Computed values

* Ag₂BeSiS₄(010) surface (No. 7): r²SCAN+rVV10 ionization energy (IE) calculated with a semilocal XC functional 6.31 eV, electron affinity (semilocal DFT) 3.46 eV
* LuBi₂O₄Br (No. 123): r²SCAN modulus of elasticity in shear 43 GPa, E-modulus 110 GPa
* Ba₂Zr₃Nb₄O₁₈ (No. 14): r²SCAN magnetization M 0.00 μ_B/atom
* tetraindium triselenide (No. 58): r²SCAN+rVV10 V/N 27.8 Å3/atom
* Nb₃V (No. 225): r²SCAN K_0 157 GPa
* AgMgGaTe₃ (No. 20): HSE magnetization M 0.00 μ_B/atom
* BaLaCuSe₃(101) surface (No. 62): r²SCAN+rVV10 surface energy 0.66 J m⁻²
* Cu₂MgSiTe₄(103) surface (No. 121): GGA-PBEsol surface energy 0.43 J m⁻²
* Ca₄Al₂Si₂O₁₁ (No. 5): G0W0@r²SCAN theoretical spin-orbit-corrected G0W0 minimum direct gap 7.82 eV, theoretical difference between the direct and fundamental band gaps (G0W0+SOC) 0.01 eV
* TlV₃O₈ (No. 11): HSE theoretical band gap 3.35 eV
* Ni₅Si (No. 65): r²SCAN majority-minus-minority spin polarisation of the current 45 %, minimum plasma frequency over all directions 4.39 eV, maximum plasma frequency over all directions 5.09 eV, ρ × λ 9.2 10⁻¹⁶ Ω m², ρλ figure of merit along the optimum axis 7.7 10⁻¹⁶ Ω m², ρλ along the worst axis 11.8 10⁻¹⁶ Ω m²
* perovskite barium zirconium trisulfide (No. 62): r²SCAN+rVV10 crystal density 4.34 g/cm³, energy relative to competing phases -32 meV atom⁻¹, cohesion energy 5.65 eV/atom
* magnesium dodecaboride(331) surface (No. 225): r²SCAN+rVV10 surface energy 2.73 J m⁻²
* Ti₂CoNi (No. 123): GGA-PBEsol K_0 180 GPa
* La₄Bi₃Br (No. 139): r²SCAN+rVV10 K_0 53 GPa
* Zr3GaO (Cmcm), interstitial He: r²SCAN binding energy (BE) of one additional He atom -2.82 eV, effective volume of one added helium atom 5.4 Å3, change in total magnetization of the cell upon insertion of one He atom 0.00 μB
* Li2CdSnS4 (Pmn21): r²SCAN+rVV10 V/N 22.4 Å3/atom; vs observed: volume = 22.48 Å³/atom (296 K, diffraction)
* Hf₆C₂N₃ (No. 162), single copper impurity atom: r²SCAN enthalpy of solution of Cu 1.42 eV, copper solution energy E_sol at saturation 1.96 eV, misfit volume of Cu 12.2 Å3, ΔH_sol(saturation) − ΔH_sol(elemental reference) 0.54 eV
* Nb₂NiSi₂(311̄) surface (No. 12): r²SCAN r2SCAN-calculated energy of nondissociative adsorption of H₂ -0.70 eV
* HfZrIr (Fmmm): r²SCAN ΔE_f -0.74 eV/atom
* Sr₇NiTi₆Ir₂O₂₄ (No. 1): HSE theoretical band gap 1.47 eV
* Nb₈Mo₇SbO₃₂ (No. 42): HSE theoretical band gap 1.31 eV
* HgCd₂S₃ (No. 9), sulfur-site carbon: the study of a defect (r²SCAN+rVV10, against HSE06's band edges) formation energy of the defect with the Fermi level at mid-gap, under growth conditions that favour it 5.19 eV
* Sm₂In₃Sn₃ (No. 47): r²SCAN+rVV10 K_0 65 GPa
* PbTi₂O₅ (No. 59): HSE theoretical band gap 3.76 eV
* Dy₁₂Ge₅S₂₈(011̄) surface (No. 1): r²SCAN+rVV10 surface energy 0.78 J m⁻²
* GeSi₇ (No. 215): r²SCAN crystal density 2.74 g/cm³, energy relative to competing phases 5 meV atom⁻¹, cohesion energy 4.57 eV/atom
* kesterite-type copper cadmium tin selenide: r²SCAN+rVV10 average surface energy of the equilibrium crystal shape 0.56 J m⁻², area fraction of the dominant facet family in the Wulff shape 40 %, flatness of the minimum-surface-energy crystal shape 1, elongation ratio of the Wulff shape 1.14, ECS sphericity 0.95, formation energy of a 5-nanometer particle -0.324 eV/atom
* manganotapiolite (manganese(II) tantalate): r²SCAN crystal density 8.05 g/cm³, energy relative to competing phases 8 meV atom⁻¹, cohesion energy 6.91 eV/atom; vs observed: MnTa2O6 (manganotantalite, Pbcn): density = 8.003 g/cm³ (given as specific gravity)
* HoTlIn (Cmmm): r²SCAN ΔE_f -0.46 eV/atom
* ZnInAsSe (No. 29): r²SCAN modulus of elasticity in shear 28 GPa, E-modulus 73 GPa
* Ba₂RuO₅ (No. 107): r²SCAN modulus of elasticity in shear 22 GPa, E-modulus 59 GPa